Computed values

Au3Cu (Pmmn), +0.8% biaxial strain in the (001) plane
functional: DFT-r2SCAN
volume: 16.3 Å³/atom
expt.: unstrained Au3Cu (Pm-3m): volume = 15.76 Å³/atom (diffraction)

ordered AlAs₀.₇₅Sb₀.₂₅ (R3m, no. 160), -2% uniaxial strain along [0001]
functional: GFN1-xTB (tight binding)
volume: 22.4 Å³/atom